Calculated properties

Compound  Space group  System  Method  Remark  Result  experiment
ordered Pt<sub>2</sub>Ge<sub>0.5</sub>Si<sub>0.5</sub>  C2/m, monoclinic  Zn incorporated on the Si sublattice (ZnSi), 1/4 substitution  DFT-PBE  -  substitution energy 1.21 eV  -
rhombohedral GeTe  -  (11-20)-oriented surface, thickness t = 8.4 Å  HSE06@PBE  -  calculated minimum vertical band gap 1.262 eV  -
spinel Mn<sub>2</sub>TiO<sub>4</sub>  Fd-3m, cubic  -  rigid-ion Morse (force field)  not the ground state  volume 11.8 Å3/atom  volume = 11.67 Å³/atom (diffraction)
ordered MoS<sub>0.5</sub>SeTe<sub>0.5</sub>  P2<sub>1</sub>/m, monoclinic  2D sheet, 2 ML  HSE06@PBE  -  calculated energy gap 1.80 eV  -
ZrF<sub>2</sub>  -  2D sheet  DFT-PBE  -  IP 4.72 eV  -
ordered GaTe<sub>0.5</sub>Se<sub>0.5</sub>  -  2D sheet  DFT-PBEsol  doubtful  IP 5.07 eV  -
VCoSi  Pnma, orthorhombic  (010)-oriented surface, thickness t = 8.8 Å  DFT-PBEsol  -  WF 4.79 eV  -
MoSi2-type Hf<sub>2</sub>Cu  I4/mmm, tetragonal  Zr incorporated on the Hf sublattice (ZrHf), 10% Zr-doped, under -0.8% (001) epitaxial strain  DFT-r2SCAN  -  mean density of states in a window of roughly ±0.4 eV centred on E<sub>F</sub> 0.516 states/eV per atom  -
SnGe2SeTe2  P3m1  neutral Sn vacancy, 24-atom cell, from the pure elements  rSCAN  doubtful: it includes the strain energy of another functional's geometry  formation energy E<sub>f</sub> 0.86 eV  -
In4AlP3As2  R3m  -  DFT-PBE  doubtful: the gap is so narrow that the bands may be inverted  effective mass of electrons 0.03 m_0  -
TaTiO<sub>4</sub>  Cmmm, orthorhombic  -  SevenNet-0 (machine-learned potential)  -  volume 11.5 Å3/atom  -
MgZn<sub>5</sub>O<sub>6</sub>  P3m1, trigonal  Cl incorporated on the O sublattice (ClO) (site 1 of 6), 1/24 substitution  DFT-PBE  -  substitution energy 3.11 eV  -
MnNi<sub>2</sub>Si  -  (110)-oriented slab, roughly 8 angstroms thick  r²SCAN+rVV10  -  WF 4.74 eV  -
In2Ga6Te3Se5  P3m1  -  PBE+D3(BJ)  -  enthalpy of formation -0.43 eV atom⁻¹  -
Zr<sub>2</sub>N<sub>2</sub>O  Pnma, orthorhombic  (001)-oriented surface, thickness t = 4.2 Å  DFT-PBEsol  -  electron affinity 3.34 eV  -
CoAl  R-3m, rhombohedral  (10-10)-oriented surface, thickness t = 5.4 Å  DFT-PBEsol  -  mean density of states in a window of roughly ±0.2 eV centred on E<sub>F</sub> 0.915 states/eV per atom; spin polarization near the Fermi level -27.68 %; largest local magnetic moment (spin contribution) 1.328 μ_B  -
Hf3ZrO8  Amm2  V substituting for Hf (site 2 of 2), 1 in 6  HSEsol  doubtful  calculated largest E<sub>g</sub> near the Fermi energy 2.672 eV  -
ordered ZnS<sub>0.5</sub>Te<sub>0.5</sub>  R3m, rhombohedral  (11-20)-oriented surface, thickness t = 8.1 Å  SevenNet-l3i5 (machine-learned potential)  -  surface energy 0.18 J/m2  -
beta-MoGe2  I4/mmm  (001) surface, 4.1 Å film  DFT-PBEsol  -  nearest-neighbor distance averaged over all atoms 2.613 Å; film thickness t from the outermost nuclear positions 2.587 Å; shortest interatomic distance d<sub>min</sub> 2.587 Å  -
Cd3SSe2  Imm2  (100) surface, 6.5 Å film  HSE06@PBE  -  IP 6.30 eV  -
Sn3C2Ge  P3m1  -  DFT-r2SCAN  -  mean density of states in a window of roughly ±0.2 eV centred on E<sub>F</sub> 0.244 states/eV per atom  -
SnP<sub>2</sub>S<sub>6</sub>  R3, rhombohedral  -  PBE+D3(BJ)  -  enthalpy of formation -0.39 eV atom⁻¹  -
GaS  R-3m, rhombohedral  2D sheet, 4 ML  DFT-HSE06  -  calculated energy gap 2.56 eV  GaS (3-layer polytype, R-3m): band gap = 2.55 eV (film, room-temperature photoluminescence)
ordered K<sub>1.5</sub>Na<sub>0.5</sub>Te  P-4m2, tetragonal  -  SCAN  -  enthalpy of mixing ΔH<sub>mix</sub> from the Fm-3m end members K<sub>2</sub>Te and Na<sub>2</sub>Te 30.68 meV per atom  -
Sn3ZnO4  Pmm2  -  HSE06@PBE  -  calculated energy gap 1.24 eV  -
Ba3Zn3P2TeO14  P321  As substituting for P, 1 in 4  DFT-PBE  -  lattice parameter along the a axis 8.668 Å; unit-cell parameter c 5.365 Å; average nearest-neighbor distance at the 4-coordinate dopant site 1.723 Å; relative change in volume per atom 1.258 %  -
TaCo<sub>2</sub>Al  P4/mmm, tetragonal  (110)-oriented surface, thickness t = 5.9 Å  PET-OMat-S (machine-learned potential)  -  surface energy 2.19 J/m2  -
W<sub>3</sub>S<sub>5</sub>Te  Cm, monoclinic  2D sheet, 2 ML  PBE+D3(BJ)  -  calculated energy gap 0.94 eV  -
BPS<sub>2</sub>O<sub>2</sub>  C2, monoclinic  -  DFT (LDA)  -  effective mass of electrons 0.57 m_0  -
ordered In<sub>0.5</sub>Ga<sub>0.5</sub>Bi  -  (001)-oriented slab, ca. 15 Å thick, outermost bismuth exchanged for arsenic  DFT-PBE  -  WF 5.04 eV  -
Pb<sub>2</sub>Pd<sub>3</sub>As  R-3m, rhombohedral  neutral As vacancy (VAs), relative to the pure elements, supercell of 24 atoms  r²SCAN+rVV10  -  formation energy E<sub>f</sub> 1.93 eV  -
RuGa<sub>3</sub>  P4<sub>2</sub>/mnm, tetragonal  (100)-oriented surface, thickness t = 12.8 Å  DFT (LDA)  -  surface energy 2.24 J/m2  -